| Crystal | Space group | System | measured | Theory | Computed minimum direct band gap [eV] |
|---|---|---|---|---|---|
| SrSn3Ti4O12 | Amm2, orthorhombic | at 16 gigapascals | - | B1WC | 1.806 |
| MgPb3Se4 | P-43m, cubic | - | - | DD-r2SCANH | 1.767 |
| K3Tl2AuO2Te | P-4m2, tetragonal | - | - | HISS | 1.704 |
| CH7Al3O | P-1, triclinic | - | - | HSE06+D3(BJ) | 3.095 |
| Li7TaO6 | R3, rhombohedral | - | - | LDA | 4.631 |
| copper(I) dicyanamide | Pnma, orthorhombic | - | - | DD-RSH-CAM | 5.747 |
| KC2N2I | C2/m, monoclinic | +1% [010] uniaxial strain | - | HSE06 | 6.091 |
| Al2SiO5 | Cmcm, orthorhombic | - | Al2SiO5 (Pnma): band gap = 9.1 eV (single crystal, XPS valence edge plus core-level electron energy loss onset) | r²SCAN | 6.582 |